Within r²SCAN+rVV10, RbIrSe2 (space group #166) is found to have a ΔH_f of -0.74 eV per atom.

Within r²SCAN, the (11-28) SrO surface (space group #194) (remark: on (11−28), C next to Sr, H to O) is found to have an energy of dissociatively adsorbed CH4 with adjacent fragments, using the r²SCAN functional of -0.02 eV.

the (311) KBaSnTaO6 surface (space group #216) was studied in r²SCAN (remark: may be polar), where its specific surface energy equals 1.52 J m⁻².

Within GGA-PBEsol, La4FeIr5 (space group #12) is found to have a maximum atomic magnetic moment μ_max of 2.43 μ_B, a saturation magnetisation μ_0M_s of 0.00 T, a Fermi-level spin polarization magnitude of 0.00 % and a FM stabilisation energy against the most favourable competing order of -17 meV per magnetic atom.

Within HSE, MgBe4O5 (space group #82) is found to have a computed smallest direct band-gap energy E_g,dir of 8.11 eV.

Ca3SiO5 (space group P63mc) was studied in G0W0 from r²SCAN, where its computed difference between the direct and fundamental G0W0 band gaps without excitonic effects equals 0.00 eV.

Cs4BeGa3Ti3O12(AsO4) (space group #1) was studied in r²SCAN, where its volumetric mass density equals 4.07 g/cm^3, its E_hull (compound itself excluded from the hull) equals 14 meV per atom and its energy of cohesion equals 5.24 eV per atom.

Within HSE, Rb3W2O8 (space group #15) is found to have a computed smallest direct band-gap energy E_g,dir of 2.85 eV.

Sr3PtTi2O9 (space group #165) was studied in r²SCAN, where its magnetic moment per atom equals 0.00 μ_B/atom.

Within band alignment (HSE06, as a correction to r²SCAN), the (010) double perovskite Ca2MgWO6 surface (against: GaN) (remark: about 0.4 eV more on a face of like energy) is found to have a HSE06 limiting barrier height from GaN at the most stable surface of 0.07 eV.

the (001) Nb5V7O30 surface (space group #3) was studied in band alignment in G0W0 (on r²SCAN's bands) (remark: a learned potential puts a cut that couldn't be used 0.80 J/m² lower), where its G₀W₀ ionisation potential (IP) equals 9.17 eV and its one-shot GW electron affinity at the most stable facet equals 5.89 eV.

Within a calculation of effective masses (r²SCAN on HSE06's structure, without spin-orbit coupling), γ-Si3N4 (space group Fd-3m) is found to have a VB1–VB2 splitting at the VBM of 0.48 eV.

Within r²SCAN+D4, Ta4Se9 (space group #8) (spin polarization neglected) is found to have a V/N of 26.4 Å3/atom.

Within r²SCAN, LaPdIn (space group #189) is found to have a V/N of 24.2 Å3/atom.

Li at the Zn position in MgZn4TeO8 (space group #96) was studied in derived from HSE06, and from the study of a defect (r²SCAN, against HSE06's band edges, with one trapped carrier's self-interaction removed), where its ΔE between dopant acceptor level E_A and nearest band edge equals 1.08 eV.

Sr5O4 (space group C2/m) was studied in r²SCAN+rVV10, where its shear modulus equals 45 GPa and its Young's modulus equals 111 GPa.

Within r²SCAN, Zr3Ta2N6 (space group #164) is found to have a volumetric mass density of 8.89 g/cm^3, an E_hull (compound itself excluded from the hull) of 155 meV per atom, an energy of cohesion of 7.11 eV per atom and a density of states at the Fermi level of 0.24 per eV per atom.

The (111) surface of Nb3Ir (space group Pm-3n) was studied in r²SCAN, where its specific surface energy equals 2.86 J m⁻².

Ni2Al2O2(AsO3)(AsO4) (space group #2) was studied in r²SCAN+U, where its magnetic moment per atom equals 0.00 μ_B/atom.

half-Heusler TiPtSn (space group #216) was studied in r²SCAN+rVV10, where its shear modulus equals 64 GPa and its Young's modulus equals 169 GPa.

Within r²SCAN, Sr(IO3)2 (space group #205) is found to have a V/N of 21.6 Å3/atom. As measured, Sr(IO3)2 (P-1) has a volume of 16.06 Å³/atom (296 K, diffraction).

Within r²SCAN, CuCd2GaS4 (space group #3) is found to have a ΔH_f of -0.71 eV per atom.

Li3Mg2Ir (space group R-3m) was studied in r²SCAN, where its shear modulus equals 24 GPa and its Young's modulus equals 63 GPa.

WReCo2B2 (space group #31) was studied in r²SCAN, where its bulk elastic modulus equals 365 GPa.